Q: What does DFT-PBEsol give for the (0001) Fe₃Re surface (P6₃/mmc, #194) (4.0 Å slab) (remark: doubtful: it includes the strain energy of another functional's geometry)?
A: The surface energy per unit area is 3.46 J m⁻².

Task: estimate the PW91 result for a 2D sheet of BiSbSe₂Te.
Answer: ionization energy 5.61 eV

Task: estimate the rSCAN result for a sheet of InGaSeTe (remark: doubtful).
Answer: ionization energy 5.68 eV

Q: What does DFT-PBEsol give for C40 TaSi2 (P6422)?
A: The ΔHf is -0.58 eV per atom.
In experiments on it, the formation enthalpy is -119 kJ/mol (298 K).

Task: estimate the DFT-PBE result for the (112̄0) CuNi₂ surface (P3̄m1, #164) (5.0 Å slab).
Answer: mean nearest-neighbour distance 2.426 Å, z_max − z_min of the slab's atomic positions 3.725 Å and minimum interatomic distance 2.405 Å

Task: estimate the optB86b-vdW result for the (100) InPd₂Lu₂ surface (P4/mbm, #127) (11.3 Å slab) (remark: doubtful).
Answer: density of electronic states g(E) within roughly 0.2 eV on either side of the Fermi level 0.556 states/eV per atom

Task: estimate the DFT (LDA) result for ZnHg₃Cd₂Te₆ (Cm, #8).
Answer: length of lattice vector a 7.774 Å, lattice parameter b 13.47 Å, c-axis length 7.393 Å, D_calc 7.110 g/cc, mean nearest-neighbour distance 2.710 Å and lattice angle β of the conventional cell 90.02 deg

Q: What does DFT-HSE06 give for the (001) surface of rock-salt ScN (Fm-3m) (13.6 Å film)?
A: The E_vac − E_CBM is 3.08 eV.

Q: What does PBE+D3(BJ) give for tetradymite-type Sb₂SeTe₂?
A: The length of lattice vector a is 4.186 Å, the c-axis length is 29.33 Å, the D_calc is 6.464 g/cc, the mean nearest-neighbour distance is 2.986 Å and the mean interlayer distance is 9.778 Å.
When Sb2SeTe2 (R-3m) is measured, a = 4.188, c = 29.937 Å (tetradymite type).

Task: estimate the DFT-PBEsol result for the (001) surface of Al2Si2O7 (C2/c) (8.8 Å film).
Answer: ionization energy 6.95 eV

Task: estimate the DFT-PBE result for CaF2-type NiSi₂.
Answer: density of electronic states g(E) within roughly 0.2 eV on either side of the Fermi level 0.304 states/eV per atom and mean Fermi velocity ⟨vF⟩ 6.913 10⁵ m/s

Q: What does MACE-MPA-0 (machine-learned potential) give for Al₃TiO₆ (R3, #146)?
A: The bulk elastic modulus is 215 GPa.

Q: What does DFT-r2SCAN give for a neutral vacancy on the Zn sublattice (V_Zn) (site 4 of 6) in Zn₃MgO₄ (P3m1, #156) (48-atom simulation cell, with respect to the elemental phases) (remark: doubtful: it includes the strain energy of another functional's geometry)?
A: The E_f is 6.06 eV.

Q: What does DFT-PBE give for neutral C on the Si site (C_Si) (site 1 of 3) in TaSi₃C₄ (P3m1, #156) (32-atom simulation cell, with respect to the elemental phases)?
A: The E_f is 3.93 eV.

Task: estimate the DFT-PBEsol result for the (001) Cr₂WSi₆ surface (C222, #21) (12.8 Å slab) (remark: doubtful).
Answer: mean nearest-neighbour distance 2.428 Å, z_max − z_min of the slab's atomic positions 10.86 Å and minimum interatomic distance 2.344 Å

Q: What does DFT-HSE06 give for a 2D sheet of InBi₂SbTe₆ (remark: doubtful)?
A: The ionization energy is 5.34 eV.

Task: estimate the PW91 result for Al₅Co₂ (C2/m, #12).
Answer: density of electronic states g(E) within roughly 0.4 eV on either side of the Fermi level 0.419 states/eV per atom

Q: What does DFT-PBE give for the (010) TiZrSi₂ surface (Pmc2₁, #26) (10.4 Å slab)?
A: The density of electronic states g(E) within roughly 0.2 eV on either side of the Fermi level is 0.746 states/eV per atom.

Q: What does DFT-PBE give for the (100) AlLaO₃ surface (I4/mcm, #140) (10.8 Å slab)?
A: The surface energy per unit area is 1.17 J m⁻².

Task: estimate the revPBE result for the (010) AlGa₂N₃ surface (Imm2, #44) (19.1 Å slab).
Answer: E_vac − E_CBM 3.63 eV

Q: What does rev-vdW-DF2 give for Br at the S position (Br_S) (site 4 of 4) in Mo₃WS₈ (Pmm2, #25) (1/16 substitution)?
A: The ΔE_sub is 1.51 eV.

Task: estimate the DFT-PBEsol result for the (111) MoK₂Cl₆ surface (Fm3̄m, #225) (5.6 Å slab).
Answer: density of electronic states g(E) within roughly 0.2 eV on either side of the Fermi level 0.653 states/eV per atom, near-EF spin polarization 100 % and largest single-site spin moment (m_max) 1.277 μ_B

Task: estimate the DFT-PBEsol result for Al₂GaIn₂As₅ (Cm, #8).
Answer: lowest q = 0 optical phonon frequency ν_opt (minus sign if imaginary) 48.47 cm⁻¹

Task: estimate the WC result for Ge₂SiC (P3m1, #156).
Answer: computed band-gap energy 0.00 eV

Task: estimate the PBE+D3(BJ) result for the (101̄0) Al₄Li₅ surface (P3̄m1, #164) (3.8 Å slab) (remark: doubtful: it includes the strain energy of another functional's geometry).
Answer: surface energy per unit area 1.07 J m⁻²

Q: What does DFT (LDA) give for spinel Al₂CdS₄?
A: The mean atomic volume is 18.8 A^3/atom.
Experiment gives Al2CdS4 (I-4) a volume of 22.82 Å³/atom (diffraction).

Task: estimate the PBEsol+D3(BJ) result for the (010) BaSbCl surface (Cc, #9) (5.3 Å slab) (remark: doubtful: the cells may differ in a second way, such as a distortion that only some of them made, so their differences needn't come from the stated change).
Answer: ionization energy 4.12 eV

Q: What does PW91 give for the (100) MoW₂ surface (Cmmm, #65) (9.0 Å slab) (remark: doubtful: it includes the strain energy of another functional's geometry)?
A: The surface energy per unit area is 3.06 J m⁻².

Q: What does MACE-MPA-0 (machine-learned potential) give for the (100) surface of Ni2GeSi (Pmn21) (5.1 Å film)?
A: The surface energy per unit area is 1.59 J m⁻².

Task: estimate the DFT-r2SCAN result for the (001) BiZn surface (Pbca, #61) (12.3 Å slab).
Answer: electron work function 4.16 eV

Q: What does DFT (LDA) give for the (010) surface of M'-YTaO4 (P2/c) (16.3 Å film)?
A: The E_vac − E_CBM is 3.92 eV.

Task: estimate the rev-vdW-DF2 result for a 2D sheet of ZrHfSe₄ (C2/m, #12) (1L).
Answer: ionization energy 5.72 eV